Computed values

We ran DFT (PBEsol) on ilmenite CdSnO3 [R-3] (+2.4% biaxial strain in the (10-10) plane) and found that its volume is 13.3 Å^3/atom.
We ran DFT (PBEsol) on Zn$_{2}$MnBa$_{2}$Sb$_{2}$O$_{2}$ [I4/mmm] and found that its volume is 20.5 Å^3/atom.
In experiments on SnTe (Fm-3m), the volume is 31.45 Å³/atom (diffraction). We ran r2SCAN+rVV10 on tin monotelluride [P3m1] and found that its volume is 35.7 Å^3/atom.
We ran PET-OMAD-S (machine-learned potential) on CdMg$_{4}$SSe$_{4}$ [Imm2] and found that its volume is 25.8 Å^3/atom.
We ran DFT-LDA on GePb2Te3 [P-3m1] (at 4 GPa) and found that its volume is 27.9 Å^3/atom.
We ran HISS on GaAlIr$_{4}$Zr$_{2}$Y$_{2}$ [C222] and found that its volume is 19.6 Å^3/atom.
We ran mBEEF on Y$_{2}$TeH$_{4}$ [R$\bar{3}$m] and found that its volume is 14.0 Å^3/atom.
Experiment gives unstrained TaC (Fm-3m) a volume of 11.04 Å³/atom (diffraction). When rock-salt TaC [Fm-3m] (-0.8% biaxial strain in the (110) plane) is calculated with rev-vdW-DF2, the volume is 10.9 Å^3/atom.